{"formula": "Li2Mg2SbBi", "sg": "P4mm", "xc": "SCAN", "formation enthalpy [eV/atom]": -0.5}
{"formula": "ordered Sc0.25In0.5Al0.25N", "sg": "I-4", "xc": "GGA-PBEsol", "electron effective mass m* [m₀]": 0.32}
{"formula": "PbGe2Si2", "sg": "Imm2", "xc": "HISS", "remark": "doubtful", "computed lowest direct band-gap energy E_dir [eV]": 0.465}
{"formula": "V3CN2", "sg": "Immm", "xc": "GGA-PBEsol", "remark": "without LO-TO splitting", "top zone-centre optical mode [cm-1]": 702}
{"formula": "Mg3PtAu2", "sg": "P4/mmm", "xc": "DFT-LDA", "electronic density of states near the Fermi level (within about 0.2 eV) [states/eV per atom]": 0.296}
{"formula": "MnPtNi2", "sg": "C2/m", "xc": "SOGGA", "electronic density of states near the Fermi level (within about 0.4 eV) [states/eV per atom]": 1.055, "near-E_F spin polarization [%]": 20.90, "largest single-site spin moment (m_max) [μB]": 3.256}
{"formula": "hexagonal VSi2", "xc": "GGA-PBEsol", "volume per atom [Å³ per atom]": 12, "experimental value": "volume = 12.82 Å³/atom (diffraction)"}
{"formula": "TiTe3", "sg": "P21/m", "xc": "vdW-DF3-opt1", "volume per atom [Å³ per atom]": 27}
{"formula": "Hf3S2Se2Te2", "sg": "P3m1", "case": "(0001) biaxial strain, ε = -1.5%", "xc": "HSE06+D3(BJ)", "volume per atom [Å³ per atom]": 24}
{"formula": "LaAlO3", "sg": "Imma", "xc": "BEEF-vdW", "volume per atom [Å³ per atom]": 11, "experimental value": "LaAlO3 (Pm-3m): volume = 11.08 Å³/atom (diffraction)"}
{"formula": "MgTaCo2", "sg": "P4/mmm", "case": "(001) biaxial strain, ε = +0.8%", "xc": "r2SCAN meta-GGA", "a-axis lattice constant [Å]": 3.064, "c-axis lattice parameter [Å]": 6.169, "crystal density [g/cm^3]": 9.265, "mean NN distance [Å]": 2.617, "shortest Mg–neighbor distance in the first coordination shell [Å]": 2.753, "longest Mg bond length in the first coordination shell [Å]": 3.085}
{"formula": "Zr2HfN", "sg": "Immm", "xc": "r2SCAN meta-GGA", "crystal density [g/cm^3]": 8.591, "mean NN distance [Å]": 2.231, "a-axis lattice constant [Å]": 3.349, "unit-cell edge length b [Å]": 4.386, "c-axis lattice parameter [Å]": 9.868, "avg. NN distance at the Hf site (2 neighbors) [Å]": 2.193}
{"formula": "Hf2CuIn", "sg": "P4/mmm", "xc": "rSCAN", "electronic density of states near the Fermi level (within about 0.2 eV) [states/eV per atom]": 0.638, "average band velocity magnitude at E_F [10⁵ m/s]": 3.240}
{"formula": "Cd3Sn3S2Se4", "sg": "P-3m1", "case": "cell parameters taken from Pb3Sn3S2Se4", "xc": "GGA-PBEsol", "remark": "without LO-TO splitting", "top zone-centre optical mode [cm-1]": 184}
{"formula": "InZnRhO4", "sg": "Imma", "xc": "r2SCAN meta-GGA", "formation enthalpy [eV/atom]": -1.4}
{"formula": "RaAuSF", "sg": "P4/nmm", "case": "cell parameters taken from RaAgSF", "xc": "HSE06 hybrid DFT", "computed lowest direct band-gap energy E_dir [eV]": 1.209}
{"formula": "Cs2AgBiBr6 double perovskite", "case": "ε_biax = +1.5% in the (001) plane, all other strains zero", "xc": "r2SCAN meta-GGA", "computed E_g [eV]": 1.6, "experimental value": "unstrained Cs2AgBiBr6 (double perovskite, Fm-3m): band gap = 1.9 eV"}
{"formula": "ZnSc2In", "sg": "Pmmm", "xc": "GGA-PBEsol", "electronic density of states near the Fermi level (within about 0.2 eV) [states/eV per atom]": 0.743, "average band velocity magnitude at E_F [10⁵ m/s]": 2.791, "G_VRH [GPa]": 42.04, "E_VRH [GPa]": 107.1, "unscreened plasma energy averaged over polarisation directions [eV]": 3.083, "ab-plane unscreened plasma frequency [eV]": 3.227}
{"formula": "Al6ZrSn", "sg": "Amm2", "xc": "r2SCAN meta-GGA", "remark": "doubtful", "electronic density of states near the Fermi level (within about 0.2 eV) [states/eV per atom]": 0.364}
{"formula": "BiSbSTe2", "sg": "C2/m", "xc": "SevenNet-0+D3(BJ) (machine-learned potential)", "volume per atom [Å³ per atom]": 30}
{"formula": "Hf2TiGeO8", "sg": "Cmmm", "case": "cell parameters taken from Hf2SnGeO8", "xc": "DD-PBE0", "computed E_g [eV]": 3.4}
{"formula": "Na4InI5", "sg": "Immm", "xc": "GGA-PBEsol", "bulk modulus B [GPa]": 17}
{"formula": "HgP2", "sg": "Pna21", "xc": "AM05", "volume per atom [Å³ per atom]": 23}
{"formula": "Ca2Y2AgAuTe6", "sg": "Amm2", "xc": "GGA-PBEsol", "volume per atom [Å³ per atom]": 28}